MACE-MPA-0 (a learned potential that was trained on PBE), at its own relaxed structure and not DFT's run on copper oxysulfate [C2/m] finished: atomic volume = 12.5 Å3/atom [measured: volume 11.94 Å³/atom (diffraction)]
DFT (r2SCAN) run on Pb3BiV3O12 [Cc] finished: atomic volume = 16.6 Å3/atom